1. wolframite NiWO₄, +3% uniaxial strain along [100]: PBEsol (remark: not the ground state) largest single-site spin moment (m_max) 1.507 μB, strain energy 4.383 meV atom⁻¹, longitudinal stress in uniaxial tension (+) or compression (−) 4.547 GPa [measured: NiWO4 (P2/c): ordered moment 2.25 μB (for Ni, by neutron diffraction, on a single crystal)]
2. WMo2ReS8 (P3m1), +2% biaxial strain in the (0001) plane, other dimensions held: PBE+D3(BJ) largest single-site spin moment (m_max) 0.435 μB, strain energy 7.735 meV atom⁻¹, mean biaxial stress (tension positive) 4.023 GPa
3. Gd2Ni2Cd (P4/mbm): PBE+U largest single-site spin moment (m_max) 6.960 μB
4. Rb₃PbMn₂F₉ (P4/mmm): PBE+U largest single-site spin moment (m_max) 4.680 μB
5. Fe2Se3O9 (P63/m), +3% uniaxial strain along [0001]: LDA+U (remark: not the ground state) largest single-site spin moment (m_max) 4.244 μB
6. SrCu₂B₂O₆ (I4/mcm): LAK (remark: not the ground state) largest single-site spin moment (m_max) 0.664 μB
7. Na4Ni3ZnF12 (Im-3m): r2SCAN largest single-site spin moment (m_max) 1.750 μB
8. Co₃Fe₂VO₈ (R3̄m): r2SCAN largest single-site spin moment (m_max) 3.900 μB
9. BaMnSb₂ (I4/mmm): PBE largest single-site spin moment (m_max) 3.769 μB [measured: ordered moment 3.95 μB (for Mn, at 4 K, by neutron diffraction, on a single crystal)]
10. antiperovskite Co₄N: HSE06 largest single-site spin moment (m_max) 1.952 μB [measured: Co4N (Pm-3m): ordered moment 1.75 μB (film, for Co, 17 K, polarised neutron reflectivity at 0.5 T)]
11. LiFeF4 (I41/amd), at 7.5 GPa: PBE (remark: not the ground state) largest single-site spin moment (m_max) 3.827 μB
12. VBrCl (Cm): HSE06 largest single-site spin moment (m_max) 2.460 μB
13. Ba₂YNi₃O₇ (Pmmm): PBE+U largest single-site spin moment (m_max) 1.690 μB
14. VO₂(R): HSEsol largest single-site spin moment (m_max) 0.843 μB
15. Ba2FeO3 (C2/c): PBE+U largest single-site spin moment (m_max) 3.630 μB
16. InFeO3 (R-3): revTPSS largest single-site spin moment (m_max) 3.953 μB
17. NiSnO3 (R-3): PBE largest single-site spin moment (m_max) 1.576 μB
18. Sr₂SbCoO₅ (Ima2): PBE+U largest single-site spin moment (m_max) 2.620 μB
19. CoTa₂O₆ (C2/m), -2.4% biaxial strain in the (001) plane: PBEsol+U largest single-site spin moment (m_max) 2.723 μB
20. Ba₂FeNbO₆ (P4/mmm): HSE06 (remark: not the ground state) largest single-site spin moment (m_max) 4.231 μB
21. Sr₄V₂Fe₇O₁₇ (C2): r2SCAN largest single-site spin moment (m_max) 4.050 μB
22. AgCoSnO₄ (Imma): r2SCAN largest single-site spin moment (m_max) 0.000 μB
23. orthorhombic CaMnO₃, spins alternating (001) planes: PBE largest single-site spin moment (m_max) 2.581 μB, energy difference ΔE with respect to the ferromagnetically initialised state -47.94 meV per Mn atom [measured: CaMnO3 (perovskite, Pnma): ordered moment 2.7 μB (for Mn, 97% of Mn as Mn4+)]
24. CdCoO₂ (P4̄m2): HSE06 (remark: not the ground state) largest single-site spin moment (m_max) 2.667 μB
25. YCrO₃ (Pnma), spins alternating (110) planes: AM05 largest single-site spin moment (m_max) 2.516 μB [measured: YCrO3 (orthorhombic perovskite, Pnma): ordered moment 3 μB (for Cr, neutron diffraction)]
26. half-Heusler TiNiSi, on the lattice of VNiSi: PBE largest single-site spin moment (m_max) 0.000 μB
27. MnBiS₂Cl (C2/m), +2% biaxial strain in the (001) plane: PBE+U largest single-site spin moment (m_max) 4.555 μB
28. Mn₄B₆O₁₅ (P1): PBE+U largest single-site spin moment (m_max) 3.910 μB
29. rutile MnF2 (P42/mnm): LDA (VWN) (remark: not the ground state) largest single-site spin moment (m_max) 4.473 μB [measured: ordered moment 5.12 μB (for Mn, neutron powder diffraction)]
30. YMn₄Ni (Cmcm): PBE largest single-site spin moment (m_max) 3.500 μB
31. Ba₇Fe₂Al₂Si₉ (Fmm2): PBE largest single-site spin moment (m_max) 1.950 μB
32. Li₅Mn₇O₁₂ (C2): PBE+U largest single-site spin moment (m_max) 4.550 μB